First-principles data

Within GFN1-xTB (tight binding), AlP (space group P42/mnm, #136) (under biaxial strain of -3% in the (100) plane) is found to have a V/N of 22 Å^3/atom.

Within r2SCAN+rVV10, YAgS2 (space group P-421m, #113) is found to have an E_form of -1.6 eV atom⁻¹.

Pt3SO5 (space group R3) was studied in rVV10, where its m_e* equals 0.88 m₀.

Within DFT (PBEsol), NbZn2 (space group Immm, #71) (cell parameters taken from NbPd2) is found to have an average DOS within approximately ±0.2 eV of the Fermi level of 0.993 states/eV per atom and an average Fermi velocity of 3.018 10⁵ m/s.

Within DFT (r2SCAN), Ga3PSb2 (space group P3m1, #156) is found to have an E_form of -0.3 eV atom⁻¹.

Within DFT (r2SCAN), ordered CsTaTe0.5S0.5Se2 (space group P1, #1) (cell parameters taken from Cs2V2TeSSe4) (remark: without LO-TO splitting) is found to have a highest-frequency Γ mode without LO–TO splitting of 401 cm^-1.

KCoO2 (space group P4/nmm, #129) (under biaxial strain of -1% in the (001) plane) was studied in LDA+U (remark: not the ground state), where its net spin moment equals 1.0 μB/atom.

Na3VS3Se (space group R3m, #160) (cell parameters taken from Ag3VS3Se) was studied in DSH, where its calculated VBM–CBM gap equals 4.7 eV.

Sc2Te (space group P-3m1, #164) was studied in MACE-MPA-0 (machine-learned potential), where its lowest optical-branch frequency at the BZ center (negative for an imaginary mode) equals 113.3 cm^-1.

Within PET-OMAD-S (machine-learned potential), Cd4SnS5 (space group I4/mmm, #139) (1 GPa) is found to have a lowest optical-branch frequency at the BZ center (negative for an imaginary mode) of 38.81 cm^-1.

Within DFT (PBEsol), In4Ga2P3Bi3 (space group Pmm2) is found to have a V/N of 29 Å^3/atom.

Sn5Te (space group C2/m) was studied in hybrid DFT (HSE06), where its E_form equals 0.1 eV atom⁻¹.

Na2GeMoN4 (space group I-4, #82) (uniaxial strain ∥ [001]: +1.6%, transverse dimensions constant) was studied in DFT (PBEsol), where its static dielectric constant equals 13.

Within PET-OMat-S (machine-learned potential), NbIrSi2 (space group Pmc21, #26) is found to have a G_Hill of 57.30 GPa, a modulus of elasticity (Hill average) of 156.3 GPa, a Poisson's ratio (Hill) of 0.364, a longitudinal sound velocity v_l (polycrystalline) of 5.294 km/s, a transverse elastic wave velocity in the polycrystal of 2.446 km/s and a Debye temperature from elastic constants of 334.2 K.

Within WC, Nb2WSi6 (space group C222, #21) is found to have a V/N of 14 Å^3/atom.

Within rVV10, W2TiMoSe8 (space group Pmm2, #25) (strained +0.75% in shear between [010] and [100]) is found to have a lowest optical-branch frequency at the BZ center (negative for an imaginary mode) of 20.38 cm^-1.

Within DFT (r2SCAN), vacancy-ordered double perovskite Cs2TiCl6 is found to have a calculated VBM–CBM gap of 2.6 eV. Measurements on Cs2TiCl6 (Fm-3m) find an optical gap of 2.54 eV (film, optical absorption onset).

Within RPA@r2SCAN, MgRhCu2 (space group P4/mmm, #123) is found to have an E_form of -0.2 eV atom⁻¹.

SrZnCdF6 (space group P312, #149) (under biaxial strain of +1% in the (0001) plane) was studied in r2SCAN+D4, where its calculated VBM–CBM gap equals 4.8 eV.

ScAuCu (space group Cmcm, #63) was studied in DFT (PBEsol), where its V/N equals 17 Å^3/atom.

SrMoO4 (space group C2/c, #15) (cell parameters taken from HgMoO4) was studied in DFT (r2SCAN) (remark: doubtful: two programs disagree under PBEsol), where its lowest optical-branch frequency at the BZ center (negative for an imaginary mode) equals 49.74 cm^-1.

Within WC, Mg3GaC (space group Pm-3m) is found to have a V/N of 17 Å^3/atom.

Sc4CuRuAg4 (space group Cmmm, #65) was studied in hybrid DFT (HSE06), where its transverse elastic wave velocity in the polycrystal equals 2.284 km/s and its Debye temperature from elastic constants equals 291.0 K.

ordered BeZnS0.5Te1.5 (space group Pm, #6) was studied in DFT (r2SCAN), where its lowest optical-branch frequency at the BZ center (negative for an imaginary mode) equals 54.67 cm^-1.

Rb2NaCaF6 (space group Fm-3m, #225) was studied in DFT (r2SCAN), where its a equals 8.849 Å, its density ρ equals 3.336 g/cc, its average nearest-neighbor distance equals 2.393 Å, its minimum first-shell coordination distance d_min of Na equals 2.217 Å and its maximum first-shell Na–neighbour separation r_max equals 2.217 Å.

K3ScNb2O8 (space group P-3m1, #164) (cell parameters taken from K3LuNb2O8) was studied in B3LYP+SOC, where its calculated lowest direct band-gap energy E_dir equals 5.973 eV.

LaRu2Cu2C (space group P4/mmm, #123) was studied in hybrid DFT (HSE06), where its average DOS within approximately ±0.2 eV of the Fermi level equals 0.593 states/eV per atom.

Within GW (G0W0@r2SCAN), Ba2Ca2SiGeTe8 (space group Pm) is found to have a calculated VBM–CBM gap of 1.6 eV.

Within DFT-LDA, α-quartz GeO2 (space group P3121) (-1.5% biaxial strain in the (0001) plane) is found to have a calculated VBM–CBM gap of 3.1 eV. Experiment gives unstrained GeO2 (hexagonal, quartz type, P3121) a band gap of 6.6 eV.

Within DFT (PBEsol), TiTa2W3N6 (space group P3m1, #156) is found to have a V/N of 10 Å^3/atom.

Mg2CdO3 (space group Immm, #71) was studied in PBEsol+U, where its calculated lowest direct band-gap energy E_dir equals 0.698 eV.

Within MACE-MPA-0 (machine-learned potential), Ta2Tl (space group I4/mmm, #139) is found to have a lowest optical-branch frequency at the BZ center (negative for an imaginary mode) of 65.52 cm^-1.